Computed values

DFT (PBEsol) gives C40 niobium disilicide (space group P6_222) a shear modulus of 149 GPa and a Young's modulus of 354 GPa. In the lab, NbSi2 (P6222) shows a shear modulus of 153.2 GPa (single crystal, resonant ultrasound spectroscopy) and a Young's modulus of 362.8 GPa (single crystal, resonant ultrasound spectroscopy). DFT (r2SCAN) predicts that tetragonal Sr2NiTaO6 (space group I4/m) has a shear modulus of 72 GPa and a Young's modulus of 190 GPa. DFT (r2SCAN) predicts that Zr6N (space group P-31m) has a surface energy of the lowest termination of the easiest face of 1.69 J/m² and a work function of the lowest termination of the easiest face of 3.09 eV. DFT (r2SCAN) predicts that a (130)-oriented monoclinic Ba3Zn2Ga surface (space group C2/c) has a surface energy of 0.49 J/m². r2SCAN+rVV10 gives Ca2BiCrO6 (space group P21/c) a bulk modulus of 161 GPa. a learned potential (on structures that it relaxed and DFT didn't) gives cubic Sc3VO6 (space group Ia-3) (ion: Cu, by: interstitial, directions: 1) a migration barrier for interstitial Cu along the easiest path, by a learned potential of 0.263 eV. DFT (r2SCAN) predicts that Ba3InRu2O9 (space group P63/mmc) has a density of 6.85 g/cm³, an energy above competing phases of -2 meV/atom and a cohesive energy of 5.27 eV/atom. the study of adsorption in HSE06 (starting from r2SCAN's structures) gives a (122)-oriented orthorhombic Ti3WMo2B4 surface (space group Amm2) an adsorption energy of CO by HSE06 of -2.656 eV. DFT (r2SCAN) gives the (111) surface of TaB (space group Cmcm) an adsorption energy of whole CH4 in r2SCAN of -0.29 eV. DFT (r2SCAN) predicts that scheelite-type strontium tungsten oxide has a depth of the self-trapped hole's level of 1.78 eV and a hole self-trapping energy of 0.54 eV. r2SCAN+U gives the O_i defect in triclinic YCoW2O8 (space group P1) a binding energy of one added O atom of 1.44 eV, a volume that one added O atom takes up of 7.0 Å³, a change of the cell's net moment with one O atom added of 2 μB and a size of the change of volume on adding one O atom of 7.04 Å³. hybrid DFT (HSE06) predicts that LaBiO3 (space group R3c) has a calculated least direct gap of 4.62 eV, a calculated band gap with spin-orbit coupling of 4.14 eV, a density of 7.37 g/cm³ and an energy above competing phases of 89 meV/atom. r2SCAN+rVV10 predicts that the (21-34) surface of PbInTe2 (space group R-3m) has a work function of 4.34 eV. DFT (PBEsol) gives Zr2TaGe2 (space group P4/mbm) a density of 9.43 g/cm³, an energy above competing phases of 13 meV/atom and a states at Fermi level of 0.39 per eV per atom. hybrid DFT (HSE06) gives schiavinatoite (NbBO4) a formation energy of -2.67 eV per atom. a hydrogen-like model (on r2SCAN's band mass) gives the Si_P defect in monoclinic Cu3POSe3 (space group Cm) (remark: a hydrogen-like estimate) a defect's deepest level, from the nearer band edge of 0.06 eV and a dopant acceptor level above the valence-band top of 0.06 eV.